{"formula": "Rb3CuO2", "sg": "P21/c", "case": "neutral O vacancy (6-fold site), 24-atom cell", "xc": "GGA-PBEsol", "calculated largest gap near E_F [eV]": 0.987, "calculated energy gap between occupied and unoccupied states [eV]": 0.987}
{"formula": "TaNbO5", "sg": "P2/m", "case": "W substituting for Nb, 1 in 4", "xc": "DFT-LDA", "calculated largest gap near E_F [eV]": 1.685, "calculated energy gap between occupied and unoccupied states [eV]": 0.000}
{"formula": "In4TeSe2S", "sg": "R3m", "case": "neutral S vacancy, 32-atom cell", "xc": "PBE+D3(BJ)", "calculated largest gap near E_F [eV]": 0.365, "calculated energy gap between occupied and unoccupied states [eV]": 0.365}
{"formula": "2H-carborundum", "case": "neutral V(C) center, (0001)-oriented, in-plane biaxial strain of -0.75%, supercell size 48 atoms", "xc": "r2SCAN meta-GGA", "calculated largest gap near E_F [eV]": 1.345, "calculated energy gap between occupied and unoccupied states [eV]": 0.000, "measured": "undoped SiC (2H, P63mc): band gap 3.2 eV"}
{"formula": "AuGaGeSe4", "sg": "I-4", "xc": "GGA-PBE", "calculated largest gap near E_F [eV]": 0.561, "calculated energy gap between occupied and unoccupied states [eV]": 0.561}
{"formula": "Pb3SSeTe", "sg": "P3m1", "case": "Al(Pb) center (next to 3 S and 3 Te), 1 out of 12", "xc": "HSE06 hybrid DFT", "calculated largest gap near E_F [eV]": 0.984, "calculated energy gap between occupied and unoccupied states [eV]": 0.000}
{"formula": "Zn2GaAl3O8", "sg": "R-3m", "xc": "r2SCAN+D3(BJ)", "calculated largest gap near E_F [eV]": 4.022, "calculated energy gap between occupied and unoccupied states [eV]": 4.022}
{"formula": "Pb3ZrTi2O9", "sg": "Pm", "xc": "vdW-DF-cx", "calculated largest gap near E_F [eV]": 2.139, "calculated energy gap between occupied and unoccupied states [eV]": 2.139}
{"formula": "ordered In0.5Al1.5O3", "sg": "R3", "case": "neutral V(O) center (4-fold site), supercell size: 40 atoms", "xc": "PBE0@PBE", "calculated largest gap near E_F [eV]": 4.450, "calculated energy gap between occupied and unoccupied states [eV]": 4.450}
{"formula": "ZrSSe", "sg": "Imma", "case": "neutral V(S) center, supercell size: 24 atoms", "xc": "r2SCAN meta-GGA", "calculated largest gap near E_F [eV]": 0.698, "calculated energy gap between occupied and unoccupied states [eV]": 0.000, "measured": "undoped ZrSSe (alloy, P-3m1): band gap 1.32 eV (optical absorption)"}
{"formula": "layered hexagonal aluminium nitride", "case": "C(N) center, 1 out of 24", "xc": "GGA-PBEsol", "calculated largest gap near E_F [eV]": 2.911, "calculated energy gap between occupied and unoccupied states [eV]": 0.000, "measured": "undoped AlN (P63mc): band gap 6.1 eV"}
{"formula": "B20 ruthenium monosilicide", "xc": "TPSS", "calculated largest gap near E_F [eV]": 0.256, "calculated energy gap between occupied and unoccupied states [eV]": 0.256, "measured": "band gap 0.31 eV (activated resistivity)"}
{"formula": "SnGeO2", "sg": "P4/nmm", "case": "neutral O vacancy (next to 4 Sn), 32-atom cell", "xc": "rev-vdW-DF2", "calculated largest gap near E_F [eV]": 0.229, "calculated energy gap between occupied and unoccupied states [eV]": 0.161}
{"formula": "GeBiScTe4", "case": "neutral V(Sc) center in a sheet, supercell size: 28 atoms", "xc": "WC", "remark": "doubtful: the cell, or its vacuum, may be too small for this result", "calculated largest gap near E_F [eV]": 0.702, "calculated energy gap between occupied and unoccupied states [eV]": 0.109}
{"formula": "Pb2WO5", "sg": "C2/m", "xc": "GGA-PBEsol", "calculated largest gap near E_F [eV]": 2.874, "calculated energy gap between occupied and unoccupied states [eV]": 2.874, "measured": "optical gap 3.9 eV (at an unstated temperature, by ultraviolet and visible reflectance, on a powder)"}
{"formula": "montroydite (mercury monoxide)", "sg": "Pnma", "xc": "r2SCAN+D3(BJ)", "calculated largest gap near E_F [eV]": 1.573, "calculated energy gap between occupied and unoccupied states [eV]": 1.573, "measured": "band gap 1.9 eV (montroydite)"}
{"formula": "WSeTe", "sg": "P63mc", "case": "neutral V(Se) center, supercell size: 24 atoms", "xc": "HSE06@PBE", "calculated largest gap near E_F [eV]": 0.945, "calculated energy gap between occupied and unoccupied states [eV]": 0.945}
{"formula": "lithium hexafluorohafnate", "sg": "P-31m", "case": "neutral Hf(Li) center, supercell size: 27 atoms", "xc": "MS2", "calculated largest gap near E_F [eV]": 4.835, "calculated energy gap between occupied and unoccupied states [eV]": 0.904}
{"formula": "hafnium(IV) oxide", "sg": "Pca21", "xc": "HSE03", "calculated largest gap near E_F [eV]": 5.645, "calculated energy gap between occupied and unoccupied states [eV]": 5.645, "measured": "HfO2 (monoclinic, P21/c): band gap 6.0 eV (approximate)"}
{"formula": "arsenious sulfide", "sg": "C2/m", "xc": "r2SCAN0", "calculated largest gap near E_F [eV]": 2.197, "calculated energy gap between occupied and unoccupied states [eV]": 2.197, "measured": "As2S3 (amorphous): optical gap 2.28 eV (300 K, photon energy where absorption coefficient is 100 cm-1, optical absorption)"}
{"formula": "ferroelectric lithium metaniobate", "sg": "R3c", "xc": "PW91", "calculated largest gap near E_F [eV]": 3.507, "calculated energy gap between occupied and unoccupied states [eV]": 3.507, "measured": "optical gap 3.7 eV (298 K)"}
{"formula": "Na2Te", "sg": "Fm-3m", "case": "neutral Te interstitial, 24-atom cell", "xc": "r2SCAN meta-GGA", "calculated largest gap near E_F [eV]": 1.770, "calculated energy gap between occupied and unoccupied states [eV]": 1.770}
{"formula": "MoSSe", "sg": "P-3m1", "case": "neutral Se(Mo) center, supercell size: 24 atoms", "xc": "PBE0", "remark": "doubtful", "calculated largest gap near E_F [eV]": 1.185, "measured": "MoSSe (P3m1): optical gap 1.68 eV (film, 1 layer, photoluminescence)"}
{"formula": "ordered Ti0.5Zr0.5S2", "sg": "P3m1", "case": "neutral V(S) center (site 3 of 4), supercell size: 24 atoms", "xc": "HSE03", "remark": "doubtful: the step to a band edge, which was taken from another method's bands, may not hold here", "calculated largest gap near E_F [eV]": 0.269, "calculated energy gap between occupied and unoccupied states [eV]": 0.127}